When Ba3SrTa2O9 [P-3m1] (+0.8% biaxial strain in the (11-20) plane) is calculated with PBEsol, the perpendicular strain ε_⊥ along the (11-20) normal is -0.549 %.

When BiInS3 [P21/m] is calculated with PBE0@PBE, the calculated band gap is 2.56 eV. As measured, BiInS3 (Pnma) has a band gap of 1.3 eV (film, 500 nm, optical absorption).

We ran HSE06@PBE on Ga4Al2P3As3 [P3m1] and found that its calculated smallest valence-to-conduction band gap at the same k-point is 1.602 eV.

When cubic SrTiO3 is calculated with LDA, the average volume per atom is 11.5 Å^3/atom. Experimentally, it has a volume of 11.91 Å³/atom (diffraction).

When Co3PtNi4Si4 [Pm] is calculated with SevenNet-0 (machine-learned potential) (remark: without LO-TO splitting), the top zone-centre optical mode is 374 cm⁻¹.

When ordered MoSe0.75Te1.25 [Pm] is calculated with PBE+D2, the m_h* (harmonic average over directions) is 1.315 m_e.

We ran GFN1-xTB (tight binding) on MoRu11 [R32] (-1% uniaxial strain along [1-100]) and found that its E_strained − E_unstrained is 1.397 meV per atom and its σ_uniaxial (tensile > 0) is -3.350 GPa.

We ran PBEsol on Sr4AlGa3Si4H4 [P3m1] and found that its unit-cell edge length a is 8.328 Å, its c is 4.831 Å, its ρ is 4.024 g/cm^3 and its average nearest-neighbor distance ⟨d_NN⟩ is 2.101 Å.

When wurtzite ZnSe [P6_3mc] is calculated with r2SCAN, the electron band mass is 0.13 m_e. In experiments on ZnSe (F-43m), the electron mass is 0.13 m_e.

We ran bond-order (force field) on Cd2ZnTe3 [I-4m2] (-3% uniaxial strain along [001]) and found that its softest optical mode frequency at q = 0 (negative if unstable) is 60.80 cm⁻¹.

We ran PBEsol on a freestanding sheet of SnTaVS6 and found that its E_vac − E_F is 5.54 eV.

When In4AlP2As3 [I-4m2] is calculated with LDA, the calculated smallest valence-to-conduction band gap at the same k-point is 0.237 eV.

We ran PBE on InGaPSb [R3m] (+6.75% shear strain between [0001] and [1-100]) and found that its average DOS within approximately ±0.2 eV of the Fermi level is 0.162 states/eV per atom, its mean Fermi velocity ⟨v_F⟩ is 3.602 10⁵ m/s, its E_strained − E_unstrained is 8.653 meV per atom and its τ_shear is 1.418 GPa.

When CuCdPb2O4 [P4mm] is calculated with MACE-MPA-0 (machine-learned potential) (remark: doubtful: it includes the strain energy of another functional's geometry), the enthalpy of formation is -0.96 eV/atom.

We ran PBEsol on Sr2ZrTiO6 [Fm-3m] (+3% uniaxial strain along [111], other dimensions held) and found that its E_strained − E_unstrained is 9.553 meV per atom and its σ_uniaxial (tensile > 0) is 7.814 GPa.

We ran PBE+D3(BJ) on PbZnSnS4 [R3m] and found that its ρ is 4.897 g/cm^3, its average nearest-neighbor distance ⟨d_NN⟩ is 2.526 Å, its unit-cell edge length a is 3.808 Å, its c is 42.08 Å and its average Sn-site bond length (6 nearest neighbors) is 2.628 Å.

When AgI [Fm-3m] (+0.8% biaxial strain in the (001) plane) is calculated with revPBE, the calculated smallest valence-to-conduction band gap at the same k-point is 2.653 eV. When unstrained AgI (wurtzite, P63mc) is measured, the band gap is 2.8 eV (300 K).

We ran PBE on BaCdOSe [Pm] and found that its m_h* (harmonic average over directions) is 0.356 m_e.

When ordered Cs0.5Rb0.5I4 [Pc] (+2% biaxial strain in the (001) plane) is calculated with PBE, the unit-cell edge length a is 10.94 Å, the unit-cell edge length b is 9.317 Å, the c is 11.31 Å, the ρ is 3.832 g/cm^3, the average nearest-neighbor distance ⟨d_NN⟩ is 3.105 Å and the shortest I–X distance (X in the first shell) is 2.835 Å.

We ran PBE on rhombohedral GeTe (+0.75% biaxial strain in the (0001) plane) and found that its softest optical mode frequency at q = 0 (negative if unstable) is 83.26 cm⁻¹.

We ran LAK on MoPt2Si3 [Pmc2_1] and found that its average DOS within approximately ±0.4 eV of the Fermi level is 0.199 states/eV per atom.

We ran PBE on CuTlO2 [P4/mmm] (at 12 GPa, started as P4mm) and found that its unit-cell edge length a is 3.910 Å, its c is 3.181 Å, its ρ is 10.24 g/cm^3, its average nearest-neighbor distance ⟨d_NN⟩ is 2.096 Å and its shortest interatomic distance involving Cu is 1.955 Å.

When 3R-WS2 (-0.75% biaxial strain in the (0001) plane) is calculated with PBE+D3(BJ) (remark: without LO-TO splitting), the top zone-centre optical mode is 435 cm⁻¹. When WS2 (P63/mmc) is measured, the highest zone-centre phonon is 438 cm⁻¹ (at 300 K, by infrared reflectance, on a pressed pellet).

We ran PET-MAD-S 1.6 (machine-learned potential) on ordered In0.25Ga0.75Sb [P-4m2] and found that its incompressibility is 46 GPa.